Compound, Space group, Case, Functional, Remark, Result, observed
FePd3, R-3m, -, r2SCAN, -, density of states within about 0.4 eV of the Fermi level 0.707 states/eV per atom; spin polarisation near the Fermi level -46.66 %; largest spin moment on one atom 3.585 μB, "FePd3 (ordered AuCu3 type, Pm-3m): ordered moment 2.73 μB (for Fe)"
Nb5In, P4/mmm, +1.2% biaxial strain in the (001) plane, LDA, -, density of states within about 0.2 eV of the Fermi level 0.785 states/eV per atom, -
L10 MnPd, -, uniaxial [001] strain of +1%, PBEsol, -, net moment 0.00 μB per atom, -
La3Zn2Al, P4/mmm, -, HSE06, doubtful: it includes the strain energy of another functional's geometry, energy of formation -0.37 eV per atom, -
MgTiRhAl, F-43m, -, optB88-vdW, -, energy of formation -0.57 eV per atom, -
Be4TeO3, P-43m, -, PBEsol, -, calculated band gap 0.00 eV, -
ordered Sn0.3Si0.7, I-4m2, -, PBEsol, -, volume 23.8 Å³ per atom, -
Sr2TaNbO7, Cm, (001)-plane biaxial strain: -1.5%, r2SCAN, -, static permittivity 9.9, -
VPd2Zn, P4/mmm, -, mBEEF, -, density of states within about 0.2 eV of the Fermi level 0.590 states/eV per atom; mean Fermi velocity 4.302 10⁵ m/s, -
Co3Al2Ge, Cmmm, lattice fixed to that of Co3Ga2Ge, vdW-DF2, -, net moment 0.26 μB per atom, -
Mg2Sb2O7, C2/m, -, MACE-MPA-0 (machine-learned potential), -, volume 14.1 Å³ per atom, -
BaGeAs2O8, C2/m, -, N12-SX, -, calculated band gap 5.30 eV, -
RbZn4P2As, P4/mmm, -, LDA, -, energy of formation -0.27 eV per atom, -
TiGeO4, P21/c, -, HSE06, doubtful: it includes the strain energy of another functional's geometry, energy relative to the I-4m2 structure 2.90 meV/atom, -
RaMg2S2O, Immm, -, PBEsol, -, volume 20.5 Å³ per atom, -
Ca4AsTe2Cl, I4/mmm, -, mTASK, -, calculated band gap 2.94 eV, -